Computed values

We ran DFT (PBEsol) on Fe7Co4Ni3 (space group P4/mmm) and found that its density of states within about 0.4 eV of the Fermi level is 1.055 states/eV per atom, its spin polarisation near the Fermi level is -68.15 % and its largest spin moment on one atom is 2.721 μB.

We ran DFT (PBE) on ilmenite-type lithium tantalate (space group R-3) and found that its energy of formation is -2.69 eV per atom. In experiments on LiTaO3 (rhombohedral, R3c), the formation enthalpy is -1416 kJ/mol (powder, 298 K, oxide melt solution calorimetry with thermochemical cycle).

When NbCrP (space group Pnma) is calculated with SevenNet-l3i5 (machine-learned potential), the volume is 13.7 Å³ per atom.

We ran DFT (LDA) on NiZnInBi (space group P3m1) (ε_biax = +1% in the (0001) plane) and found that its density of states within about 0.2 eV of the Fermi level is 0.384 states/eV per atom, its mean Fermi velocity is 8.186 10⁵ m/s, its energy relative to the unstrained cell is 1.779 meV/atom and its mean in-plane stress, positive in tension is 1.497 GPa.